Simulation summary

Calculations on Pd5Zn (space group P-62m) with PET-MAD-S 1.6 (machine-learned potential) yield a volume of 14.7 Å³ per atom.
Calculations on NbMoW (space group Imma) with DFT (r2SCAN) (remark: doubtful) yield an electron-phonon coupling constant λ of 1.277 and an electrons' mean free path at 300 K of 1.481 nm.
With DFT (r2SCAN), we obtain for Sr2Li2SiGe (space group P4mm) a density of 3.274 g/cm³, a mean distance to the nearest neighbour of 2.860 Å, a lattice constant a of 4.591 Å, a lattice constant c of 6.976 Å and a mean distance from the Li site to its 4 nearest neighbours of 2.688 Å.
With optB88-vdW, we obtain for MgPt5P (space group P4/mmm) a volume of 15.6 Å³ per atom.
Calculations on Pd4ZnCuAl2 (space group Cmmm) with vdW-DF-cx yield a computed band gap of 0.00 eV.
With DFT-PBEsol, we obtain for BaCaHf2O6 (space group Imm2) a computed band gap of 4.02 eV.
With PET-OMat-S (machine-learned potential), we obtain for Sc3Bi2 (space group R-3m) a bulk modulus of 50 GPa.
Calculations on Ti2GaN (space group R3m) with DFT-PBEsol yield a density of states within about 0.2 eV of the Fermi level of 0.463 states/eV per atom, a mean Fermi velocity of 3.320 10⁵ m/s, a shear modulus (Hill average) of 116.8 GPa, a Young's modulus (Hill average) of 285.0 GPa, a Drude plasma energy (mean over directions) of 3.630 eV and a Drude plasma energy (in the basal plane) of 4.010 eV.
Calculations on YCu6Sb (space group P4/mmm) with MACE-MPA-0 (machine-learned potential) (remark: doubtful: the cell is unstable against strain in DFT) yield a shear modulus (Hill average) of 10.83 GPa, a Young's modulus (Hill average) of 31.24 GPa, an elastic constant C11 of 112.8 GPa, an elastic constant C12 of 75.53 GPa, an elastic constant C13 of 75.83 GPa and an elastic constant C33 of 127.1 GPa.
With DFT-PBEsol, we obtain for TiTa2Nb3C3 (space group R3) (remark: without LO-TO splitting) a highest zone-center phonon of 675 cm⁻¹.
With DFT-PBEsol, we obtain for V2Cr3 (space group I4/mmm) a formation energy of -0.09 eV per atom.
With PBEsol+DMFT, we obtain for TiAl2Si (space group I4/mmm) a largest lasting moment of a d shell in the paramagnet of 0.133 μB, a largest instantaneous moment of a d shell of 1.648 μB and a mass enhancement of the quasiparticles of 1.106.
With DFT-PBEsol, we obtain for ScAgZnAl (space group F-43m) a bulk modulus of 101 GPa.
Calculations on RhPt2Sn2 (space group P-3m1) with r2SCAN+SOC yield a volume of 19.1 Å³ per atom.
Calculations on MgHgTeSe (space group Pmm2) with MS0 yield a volume of 30.8 Å³ per atom.
With BLYP+D3, we obtain for fluorine (space group R-3m) (P = 3 GPa) a volume of 12.3 Å³ per atom.
Calculations on wurtzite beryllium sulfide (space group P6_3mc) with DFT-PBEsol yield a computed band gap of 3.44 eV. In experiments on BeS (F-43m), the band gap is 5.5 eV.
Calculations on CaLaIrZn (space group Amm2) with hybrid DFT (HSE06) (remark: without LO-TO splitting) yield a highest zone-center phonon of 196 cm⁻¹.
Calculations on PtNiAgAl3 (space group P4mm) with r2SCAN-L yield a volume of 14.2 Å³ per atom.
Calculations on Ca2BiBr (space group R-3m) with hybrid DFT (HSE06) yield a computed smallest direct gap of 1.154 eV.
With SOGGA, we obtain for Zr3Sn2S5Se5 (space group P3m1) (remark: doubtful: it includes the strain energy of another functional's geometry) a formation energy of -1.01 eV per atom.
With hybrid DFT (HSE06), we obtain for ZnAlGaSe3Te (space group P1) a computed band gap of 2.57 eV.
With DFT (r2SCAN), we obtain for YAuO2 (space group R-3m) (remark: doubtful) a hole mass (harmonic mean over directions) of 0.589 m_e.
With DFT (r2SCAN), we obtain for TiAuZnGa (space group Pmmm) a density of states within about 0.2 eV of the Fermi level of 0.507 states/eV per atom, a mean Fermi velocity of 4.899 10⁵ m/s, a Drude plasma energy (mean over directions) of 4.833 eV and a resistivity times mean free path, ρλ (mean over directions) of 11.72 10⁻¹⁶ Ω m².
Calculations on SrAgSb (space group P-6m2) with DFT (LDA) yield a volume of 27.1 Å³ per atom. When SrAgSb (P63/mmc) is measured, the volume is 27.93 Å³/atom (diffraction).
Calculations on CdMn2TiO6 (space group R3) with PBEsol+SOC yield a computed band gap of 0.62 eV.
With PET-MAD-S 1.6 (machine-learned potential), we obtain for SrCuGe (space group I4_1md) a volume of 23.1 Å³ per atom.
Calculations on K2AuCuSe2 (space group C2/m) with r2SCAN+D4 yield a computed smallest direct gap of 1.691 eV.
Calculations on Zr2NbAu (space group P4/mmm) with TM yield a volume of 19.7 Å³ per atom.
With DFT-PBEsol, we obtain for YPdAs (space group F-43m) a volume of 20.8 Å³ per atom.
Calculations on AgCu2SbTe4 (space group I-42m) with DFT-PBEsol yield a density of 6.280 g/cm³, a mean distance to the nearest neighbour of 2.596 Å, a lattice constant a of 6.142 Å, a lattice constant c of 12.15 Å and a mean distance from the Te site to its 4 nearest neighbours of 2.657 Å.
Calculations on Ba2La2O2S3 (space group C2/m) with DFT-PBEsol yield a volume of 25.1 Å³ per atom.